Computed values

Within LDA, Sb substituting for Te (site 1 of 4) in Cd5STe4 (space group R3m) (25% Sb) is found to have a cell parameter a of 4.372 Å, a lattice parameter c of 55.90 Å, an average distance from the dopant site to its 4 nearest neighbors of 2.761 Å and a ΔV<sub>atom</sub>/V<sub>atom</sub> of -1.148 %.

A neutral Si-site vacancy (V<sub>Si</sub>) in LiRh<sub>2</sub>Si<sub>2</sub> (space group P4/mbm) (30-atom cell, from the pure elements) was studied in PBE, where its formation energy equals 1.0 eV.

A (11-20)-oriented surface of AlO<sub>3</sub>Y (space group R-3c) (7.9 Å film) was studied in optB88-vdW, where its conduction band minimum below the vacuum level equals 2.5 eV.

The (010) surface of TiTaNbC3 (space group Imm2) (4.4 Å film) was studied in PBE (remark: doubtful: it includes the strain energy of another functional's geometry), where its surface energy γ equals 1.7 J/m^2.

Within MACE-MPA-0 (machine-learned potential), Hf<sub>2</sub>O<sub>8</sub>SiSn (space group I-4m2) is found to have a bulk modulus B<sub>0</sub> of 198 GPa.

A (11-20)-oriented surface of ClCsIRb (space group R3m) (7.7 Å film) was studied in LAK (remark: doubtful: it includes the strain energy of another functional's geometry), where its surface energy γ equals 0.2 J/m^2.

GeHfMg<sub>2</sub>O<sub>6</sub> (space group Cm) was studied in MACE-MPA-0 (machine-learned potential) (remark: doubtful: it relaxed to a cell whose proportions differ from the given one's by over 8%), where its bulk modulus B<sub>0</sub> equals 121 GPa.

Within r²SCAN, a vanadium-for-Ta substitution in ordered Ta<sub>0.5</sub>Nb<sub>0.5</sub>N (space group P-6m2) (1 in 9) is found to have a cell parameter a of 2.951 Å, a lattice parameter c of 5.580 Å, an average distance from the dopant site to its 6 nearest neighbors of 2.176 Å and a ΔV<sub>atom</sub>/V<sub>atom</sub> of -0.957 %.

GeS<sub>8</sub>SiSn<sub>2</sub> (space group C2) was studied in HSE06@PBE, where its calculated bandgap equals 2.7 eV.

Within PBE, the (100) surface of PtCdPb (space group P4/nmm) (11.8 Å film) is found to have a work function φ of 4.0 eV.

Within PBEsol, a (100)-oriented surface of AsGa<sub>3</sub>P<sub>2</sub> (space group Imm2) (7.8 Å film) is found to have a surface energy γ of 0.8 J/m^2.

Within PBE, a neutral N-site vacancy (V<sub>N</sub>) (site 2 of 2) in CHf<sub>2</sub>N<sub>2</sub>Zr (space group Imm2) (30-atom cell) is found to have a mean outward relaxation of the nearest neighbours around the defect of 0.061 Å and a greatest distance moved by any host atom of 0.072 Å.

A Si-for-As substitution (Si<sub>As</sub>) in proustite (Ag<sub>3</sub>AsS<sub>3</sub>) (25% Si) was studied in PBE+D3, where its total magnetic moment per cell equals 1 μB and its largest local spin magnetic moment μ<sub>spin</sub> equals 0.213 μB.

Within PBE, a 2D sheet of Ge<sub>3</sub>PbSe<sub>8</sub>Sn<sub>4</sub> (remark: doubtful) is found to have a conduction band minimum below the vacuum level of 3.4 eV.

A (100)-oriented surface of ordered Ga<sub>0.4</sub>Al<sub>0.6</sub>As (space group Imm2) (4.1 Å film) was studied in PBE (remark: doubtful: the k-points may have missed a band edge, or a crossing of bands), where its conduction band minimum below the vacuum level equals 3.6 eV.

A (001) film of Ni2GeSi (about 12 Å thick (on the ordered crystal's own axes)) was studied in WC, where its electronic density of states near the Fermi level (within about 0.2 eV) equals 0.451 states/eV per atom.

Hg2ZnTe3 (space group Imm2) was studied in PBE+D3 (remark: without LO-TO splitting), where its highest phonon wavenumber at q = 0 (without LO–TO splitting) equals 184 cm^-1.

Within PET-MAD-S 1.6 (machine-learned potential), CaF<sub>4</sub>Pb (space group P2<sub>1</sub>/m) is found to have a shear modulus (VRH average) of 22.23 GPa, an E<sub>VRH</sub> of 58.47 GPa, a Poisson's ratio (Hill) of 0.315, a polycrystalline longitudinal sound velocity of 3.630 km s⁻¹, an isotropic aggregate V<sub>S</sub> of 1.887 km s⁻¹ and a Θ<sub>D</sub> (elastic) of 258.8 K.

cubic BaSnO3 (space group Pm-3m) was studied in WC, where its calculated bandgap equals 0.3 eV. When it is measured, the band gap is 2.99 eV (cubic perovskite, single crystal, 300 K, optical absorption).

A 2D sheet of Cl<sub>4</sub>Fe<sub>3</sub>InO<sub>4</sub> was studied in PBE (remark: not the ground state), where its magnetic moment equals 1.1 μB per atom.

A (100)-oriented surface of Al<sub>3</sub>NiRu<sub>2</sub> (space group Cmmm) (4.1 Å film) was studied in PBE (remark: doubtful: it includes the strain energy of another functional's geometry), where its surface energy γ equals 2.3 J/m^2.

Ge<sub>6</sub>Si (space group C2/m) was studied in r2SCAN+rVV10, where its calculated bandgap equals 0.5 eV.

Within PBEsol, a (11-20)-oriented surface of Ga<sub>2</sub>Y (space group P6/mmm) (4.2 Å film) is found to have a calculated bandgap of 0.0 eV. Experimentally, bulk Ga2Y (C32, P6/mmm) has a band gap of 0 eV (a metal, no gap).

Within PBEsol, TiAs (space group P63/mmc) is found to have a formation energy per atom of -1.0 eV/atom.